First-principles data

When As2O5 (P212121) is measured, the volume is 12.07 Å³/atom (diffraction). With r2SCANh, we obtain for As2O5 (space group P212121) a V/N of 12.1 Å^3/atom. In the lab, As2O3 (P21/c) shows a volume of 15.30 Å³/atom (diffraction). With LAK, we obtain for claudetite (As2O3) (space group P2_1/c) a V/N of 16.5 Å^3/atom. Calculations on Mo2C (space group Pbcn) with revPBE+D3 yield a V/N of 12.1 Å^3/atom. Measurements on Ca (Fm-3m) find a volume of 43.63 Å³/atom (299 K, diffraction). With DFT-PBE, we obtain for fcc Ca (space group Fm-3m) a V/N of 42.2 Å^3/atom. Measurements on O21 Se6 Sr4 V2 (Fdd2) find a volume of 14.90 Å³/atom (296 K, diffraction). Calculations on O21 Se6 Sr4 V2 (space group Fdd2) with B3LYP yield a V/N of 16.2 Å^3/atom. In the lab, AgAlSe2 (I-42d) shows a volume of 23.83 Å³/atom (diffraction). Calculations on chalcopyrite AgAlSe2 (space group I-42d) with AM05 yield a V/N of 24.3 Å^3/atom. Calculations on vacancy-ordered double perovskite Cs2TeI6 with revPBE yield a V/N of 56.7 Å^3/atom. Measurements on TbFeO3 (Pnma) find a volume of 11.39 Å³/atom (diffraction). With r2SCAN0, we obtain for TbFeO3 (space group Pnma) a V/N of 11.2 Å^3/atom. Measurements on Na2SO4 (Fddd) find a volume of 12.67 Å³/atom (diffraction). Calculations on thenardite (Na2SO4) (space group Fddd) with PBE0 yield a V/N of 12.8 Å^3/atom. In the lab, B2S3 (P21/c) shows a volume of 20.04 Å³/atom (diffraction). Calculations on monoclinic B2S3 with r2SCAN+D3 yield a V/N of 19.8 Å^3/atom. In experiments on Pb (Fm-3m), the volume is 30.33 Å³/atom (diffraction). With AM05, we obtain for Pb (space group Fm-3m) a V/N of 30.2 Å^3/atom. Experiment gives RuGa (Pm-3m) a volume of 13.64 Å³/atom (diffraction). Calculations on B2 RuGa (space group Pm-3m) with OFR2 yield a V/N of 13.4 Å^3/atom. Calculations on B3 K1 O5 (space group P2_1/c) with r2SCAN0 yield a V/N of 11.9 Å^3/atom. Calculations on Heusler Mn2VAl (space group Fm-3m) with LAK yield a V/N of 14.7 Å^3/atom. With RPBE, we obtain for Ca1 O6 V2 (space group C2/m) (remark: it relaxed far from the starting structure) a V/N of 16.3 Å^3/atom. Experiment gives Ga1 Zr2 (I4/mcm) a volume of 20.39 Å³/atom (diffraction). Calculations on Ga1 Zr2 (space group I4/mcm) with OFR2 yield a V/N of 20.1 Å^3/atom. In the lab, La3Se4 (I-43d) shows a volume of 26.56 Å³/atom (diffraction). With optB86b-vdW, we obtain for Th3P4-type La3Se4 a V/N of 26.3 Å^3/atom. With DFT-PBE, we obtain for Rh2TiSn (space group I4/mmm) a V/N of 15.9 Å^3/atom. Measurements on PbMoO4 (I41/a) find a volume of 14.88 Å³/atom (diffraction). Calculations on scheelite-type PbMoO4 with optB86b-vdW yield a V/N of 15.0 Å^3/atom. As measured, Ca2ZnSi2O7 (P-421m) has a volume of 12.80 Å³/atom (diffraction). Calculations on melilite-type Ca2ZnSi2O7 with HSE06+D3 yield a V/N of 12.4 Å^3/atom. As measured, Fe4N (P-43m) has a volume of 10.89 Å³/atom (diffraction). With PET-OMATPES (a learned potential that was trained on r2SCAN), at its own relaxed structure and not DFT's, we obtain for roaldite (Fe4N) a V/N of 10.9 Å^3/atom. With SCAN, we obtain for alpha-Na2IrO3 a V/N of 11.1 Å^3/atom. When ThN (Fm-3m) is measured, the volume is 17.07 Å³/atom (diffraction). With OFR2, we obtain for rock salt ThN (space group Fm-3m) a V/N of 16.9 Å^3/atom. As measured, NaCrSi2O6 (C2/c) has a volume of 10.50 Å³/atom (297 K, diffraction). With revTPSS, we obtain for kosmochlor (NaCrSi2O6) a V/N of 10.6 Å^3/atom.